First-principles data

Al3 As1 Sb2 (P3m1); PET-MAD-S 1.6 (machine-learned potential); frequency of the lowest Γ-point optical mode (negative values denote imaginary frequencies) 48.97 cm^-1; average κL at room temperature 31.95 W/(m·K); phonon thermal conductivity perpendicular to the c-axis at room temperature 34.33 W/(m·K); lattice thermal conductivity κL along c at room temperature 27.18 W/(m·K); isotopically pure lattice thermal conductivity κ_pure at room temperature, averaged over x, y and z 32.52 W/(m·K)
B1 Ga2 In1 Sb4 (Pm), +3% (001) biaxial strain; PBEsol (remark: without LO-TO splitting); highest phonon wavenumber at q = 0 (without LO–TO splitting) 478 cm^-1
ScW2B4 (Immm); LDA; volume per atom 10 Å³/atom
Bi1 Mn4 Rh4 Sb3 (P-43m); HSE03; volume per atom 20 Å³/atom
Hg1 S2 Sn1 (R3m); PET-MAD-S 1.6 (machine-learned potential); bulk modulus K 34 GPa
Au2 Ca1 Ge2 Y1 (P-3m1); HSE06; frequency of the lowest Γ-point optical mode (negative values denote imaginary frequencies) -43.90 cm^-1
RbHS (P21/m); PET-OMat-S (machine-learned potential); volume per atom 28 Å³/atom
V3Mo2Ru (P4/mmm); MS0; ΔHf -0.3 eV per atom
As2 K1 Mg4 P1 (P4/mmm); LDA; volume per atom 23 Å³/atom
LaAuSb2 (P4/nmm); LDA; calculated band gap 0.0 eV; vs measured: band gap 0 eV (a metal, no gap)
Al4 S2 Se1 Te1 (R3m), at 1 gigapascals; evGW0@PBEsol; calculated smallest direct gap 2.204 eV
Co1 F6 Ga1 (R-3); LDA; density of states N(E) averaged over approximately EF ± 0.2 eV 0.920 states/eV per atom; degree of spin polarisation around EF -99.93 %; largest on-site spin moment 3.084 μB
MgCd3SeTe3 (Pm); r2SCAN; volume per atom 33 Å³/atom
At3 Cs2 K1 (P-3m1), cell parameters taken from Rb2KAt3; DD-r2SCANH; calculated band gap 5.4 eV
Cd3BeS2Se2 (R3m); PBEsol (remark: doubtful); direction-averaged optical dielectric constant 6.766; direction-averaged n(0) 2.601
Cs1 F6 Rb1 Se1 (P3m1); r2SCAN; ΔHf -2.4 eV per atom